Crystal	Space group	Case	Functional	Remark	Result	measured
CaPt3Si	I4mm	(100) surface, 4.0 Å film	r²SCAN	doubtful	workfunction 4.32 eV	-
gamma-indium(II) selenide	R3m, rhombohedral	Pd dopant on an In site (site 2 of 2), 1 of 14 replaced	BEEF-vdW	-	net magnetic moment of the simulation cell (spin only) 1 μB; max. atomic spin moment ms 0.377 μB	-
IrPTe(001)	P2_13, cubic	6.0 Å slab	HISS	-	ionization energy 5.54 eV	-
VCo3Ga2 intermetallic	P4/mmm, tetragonal	(110)-oriented surface, 3.8 Å slab	PBEsol+DMFT	-	largest long-lived d-shell local moment in the paramagnetic state 1.324 μB; instantaneous d-shell moment (maximum over sites) 1.912 μB; quasiparticle mass enhancement factor m*/mb 3.247	-
Ti5C4O	R-3m, rhombohedral	N dopant on a C site (site 1 of 2), 1 of 16 replaced	PBEsol	-	substitutional energy -1.84 eV	-
RbGaPH	P3m1, trigonal	neutral H vacancy, 36-atom simulation cell	DD-RSH-CAM	-	computed gap between the highest occupied and lowest unoccupied levels 0.828 eV; net magnetic moment of the simulation cell (spin only) 1 μB; max. atomic spin moment ms 0.154 μB	-
Ti4WAl2C3 (titanium tungsten aluminum carbide)	R3m, rhombohedral	neutral Ti vacancy (site 4 of 4), 40-atom simulation cell	r²SCAN	-	DOS within ~0.4 eV of EF 0.368 states/eV per atom	-
ordered Cd0.25Hg0.25Zn0.5S	Pm, monoclinic	Al dopant on a Cd site, 1 of 4 replaced	PBEsol	-	substitutional energy -0.32 eV	-
ZrCd intermetallic	P4/nmm, tetragonal	(001)-oriented surface, 8.9 Å slab	r2SCAN+SOC	-	DOS within ~0.2 eV of EF 1.410 states/eV per atom	-
XA-type Mn2CoGa	-	-	PBEsol+SOC	doubtful	magnetic moment 0.51 μ_B/atom	saturation moment per atom = 0.5125 μB (polycrystal, 5 K, SQUID VSM magnetisation)
Hf6InGaN (hafnium indium gallium nitride)	P3m1, trigonal	-	r²SCAN	-	cell volume per atom 18.8 A^3/atom	-
Sc3Ru2Cu intermetallic	P4/mmm, tetragonal	(110)-oriented surface, 6.8 Å slab	r²SCAN	-	average nearest-neighbour interatomic distance 2.686 Å; film thickness (nucleus to nucleus) 4.572 Å; minimum nearest-neighbour distance 2.611 Å	-